Simulation summary

[PET-OMat-S (machine-learned potential)] Pd6SiGe2 (P-6, no. 174): V/N = 15.2 Å³/atom
[DFT (PBEsol)] TaNbC (P31m, no. 157): V/N = 13.7 Å³/atom
[PBE+D3(BJ)] Al3GaSb4 (P-43m, no. 215): V/N = 29.1 Å³/atom
[PET-MAD-S 1.6 (machine-learned potential)] CdBiS2Br (C2/m, no. 12): V/N = 25.4 Å³/atom; vs expt.: volume 24.94 Å³/atom (293 K, diffraction)
[PET-OMAD-S (machine-learned potential)] LuB6 (Pm-3m, no. 221): V/N = 9.6 Å³/atom
[DFT (PBEsol)] Ta (Im-3m, no. 229): V/N = 17.7 Å³/atom; vs expt.: volume 18.06 Å³/atom (diffraction)
[rigid-ion Morse (force field)] SnGe3O8 (P2/m, no. 10): V/N = 10.0 Å³/atom
[DFT (r2SCAN)] Cu3AlIn2O6 (C2/m, no. 12): V/N = 12.3 Å³/atom